Simulation summary

Formula  Symmetry  System  measured  Functional  Mean atomic volume [A^3/atom]
monoclinic ScAs3Se6  P21/m, monoclinic  -  -  r2SCAN+rVV10  24.8
monoclinic RuTeS  P21, monoclinic  -  -  r2SCAN+rVV10  18.6
In3WO6  Cm  -  -  r2SCAN  16.3
hexagonal Zn3CoTe5  P63/mmc, hexagonal  -  -  r2SCAN+rVV10  26.4
orthorhombic Pt3InAs5  P212121, orthorhombic  -  -  r2SCAN+rVV10  18.8
hexagonal Zr5C4Sb  P63/mmc, hexagonal  -  -  PBEsol  14.6
TiSb2  I4/mcm  -  volume = 21.42 Å³/atom (293 K, diffraction)  r2SCAN  21.7
orthorhombic SrB2O3(OH)2  P212121, orthorhombic  no spin  -  r2SCAN+rVV10  8.6
cubic TiCo7  Fm-3m, cubic  -  -  r2SCAN  11.3
orthorhombic NiCoIr2O6  Pmn21, orthorhombic  -  -  r2SCAN+U  10.2
rock-salt nickel monoxide  -  -  volume = 9.08 Å³/atom (diffraction)  r2SCAN+U  9.2
orthorhombic YSe2F  Pmmm, orthorhombic  -  -  r2SCAN+rVV10  22.4
orthorhombic Bi4As2S3  Pnma, orthorhombic  -  -  r2SCAN+rVV10  26.4
orthorhombic CeLu2MgN4  Cmmm, orthorhombic  -  -  r2SCAN  13.5
triclinic B5AsN4  P1, triclinic  -  -  r2SCAN+rVV10  9.7
orthorhombic Sc3Co4Pd2In2Sn  Immm, orthorhombic  -  -  r2SCAN  16.1